At the r2SCAN level, SnVHf₂S₈ [P2/m] shows a maximum local spin moment of 1.089 μ_B.
At the LDA level, the (100) surface of WCo2Ni [I-4m2] (7.1 Å film) shows a magnetization M of 0.31 μ_B/atom.
At the HSEsol level, PbZnSeTe [P3m1] shows a m_e* of 0.14 m0.
At the PBEsol level, PdRu₂Hf₃ [P4/mmm] shows a calculated energy band gap of 0.00 eV.
At the HSE06 level, AlW₂Ti₂C₃ [P6₃mc] shows an elastic stiffness c33 of 406.9 GPa, an elastic stiffness c44 of 187.3 GPa and a Voigt-Reuss-Hill Poisson ratio ν_VRH of 0.205.
According to PBEsol, Ga₂Cu₂Y(100) surface [P4/nmm] (8.1 Å slab) (remark: doubtful) has an electronic density of states near the Fermi level (within about 0.2 eV) of 0.491 states/eV per atom.
At the r2SCAN level, a sheet of TiP2O6F2 [P-3m1] (3 layers) shows an E_vac − E_VBM of 8.19 eV.
At the DSH level, Al₂Fe₃Si₃ [P1̄] shows a calculated maximum gap around the Fermi energy of 0.978 eV and a calculated energy separation between the highest filled and lowest empty states of 0.978 eV. When it is measured, the band gap is 0.18 eV (polycrystal, Arrhenius plot of resistivity).
According to PBEsol, NiPd₅GeSi₂ [Amm2] has a Debye temperature from elastic constants of 318.8 K.
At the r2SCAN+D4 level, lanthanum orthoantimonate(001) surface [C2/c] (10.2 Å slab) shows a CBM depth below vacuum of 3.20 eV.
At the r2SCAN level, HgCdBeTe₃ [Cm] shows a hole effective mass (harmonic mean over directions) of 0.212 m0.
According to HSE03, HgLiFrSe₂(100) surface [I4̄m2] (8.8 Å slab) has a calculated energy band gap of 2.06 eV.